| compound | space group | system | theory | remark | result | measured |
|---|---|---|---|---|---|---|
| LiNbO3-type zinc metatitanate | R3c | - | DFT-r2SCAN | - | mean atomic volume 10 Å3/atom | - |
| Hg2Sn2TeSSe2 | Cm | - | rev-vdW-DF2 | - | formation enthalpy -0.2 eV/atom | - |
| Ge5Si7C4 | Pm | at 10 GPa | DFT-r2SCAN | - | lattice constant a 6.952 angstrom; unit-cell parameter b 3.406 angstrom; c-axis length 10.36 angstrom; theoretical density 4.363 g/cm3; ⟨dNN⟩ 2.032 angstrom; minimum first-shell distance around Si 1.865 angstrom | - |
| orthorhombic LaTiO3 | Pnma | - | TM | - | average DOS within approximately ±0.4 eV of the Fermi level 0.486 states/eV per atom | - |
| YCo2In | P63/mmc | - | MACE-MPA-0 (machine-learned potential) | - | formation enthalpy -0.1 eV/atom | - |
| C5H4O3 | P21/c | at 4 GPa | MACE-MPA-0+D3(BJ) (machine-learned potential) | - | mean atomic volume 9 Å3/atom | C5H4O3 (P21/c) at ambient pressure: volume = 10.32 Å³/atom (293 K, diffraction) |
| ZrTa2Ti3Ge2Si | Amm2 | - | rSCAN | - | average DOS within approximately ±0.2 eV of the Fermi level 0.311 states/eV per atom | - |
| HfAuZn4 | P6/mmm | -1.6% uniaxial strain along [0001] | DFT-HSE06 | - | calculated bandgap energy 0.0 eV | - |
| Na2AgTlF6 | R3 | at 2.5 GPa | DFT-PBEsol | - | calculated bandgap energy 0.7 eV | - |
| CaCuGa6 | P4/mmm | at 5 GPa | SevenNet-l3i5 (machine-learned potential) | - | mean atomic volume 18 Å3/atom | - |
| YPb2 | I41/amd | - | DFT-HSE06 | - | calculated bandgap energy 0.0 eV | - |
| Mg2HgCdTe4 | P3m1 | on the lattice of Mg2HgZnTe4 | DFT-HSE06 | - | calculated minimum direct energy gap 1.537 eV; median energy of optical excitations 5.525 eV | - |
| Mo4CrAlN2 | P-6m2 | - | AM05 | - | average DOS within approximately ±0.2 eV of the Fermi level 0.952 states/eV per atom | - |
| Sc4AuCu2Ga | R-3m | - | MACE-MPA-0 (machine-learned potential) | - | mean atomic volume 18 Å3/atom | - |
| VTi2Pt2S10 | P-3m1 | on the lattice of VSn2Pt2S10 | DFT (LDA) | - | maximum spin magnetic moment on a single atom 1.228 Bohr magnetons | - |
| Cu3Au-type PtCu3 | - | -1% biaxial strain in the (110) plane | DFT (LDA) | doubtful | mean carrier speed at the Fermi energy 5.203 10⁵ m/s | - |
| ZnSb2SeSCl2 | Cm | - | DFT-r2SCAN | - | electron band mass 0.33 m_0 | - |
| FeMn | R-3m | - | revTPSS | not the ground state; doubtful: it includes the strain energy of another functional's geometry | total energy with respect to the Pmma structure 91.93 meV/atom | - |
| V2CoSn | Immm | - | WC | - | average DOS within approximately ±0.2 eV of the Fermi level 0.933 states/eV per atom; mean carrier speed at the Fermi energy 2.821 10⁵ m/s | - |
| Hg3Zn3S4Se2 | P3m1 | +1.5% uniaxial strain along [11-20], other dimensions held | Stillinger-Weber (force field) | - | energy difference ΔE with respect to the unstrained lattice 1.824 meV/atom; longitudinal stress in uniaxial tension (+) or compression (−) 1.666 GPa | - |
| GeMn2F6 | P-31m | - | DFT-HSE06 | - | total magnetic moment per atom 1.1 μB/atom | - |
| ZnSb2Te | R3m | - | PET-OMAD-S+D3(BJ) (machine-learned potential) | - | mean atomic volume 29 Å3/atom | - |
| UFe2P2 | P4/nmm | +0.5% biaxial strain in the (001) plane | MACE-MPA-0 (machine-learned potential) | without LO-TO splitting | highest phonon wavenumber at q = 0 (without LO–TO splitting) 362 cm⁻¹ | - |
| KRuBi2O6 | R3 | - | TASK | - | maximum spin magnetic moment on a single atom 2.048 Bohr magnetons | - |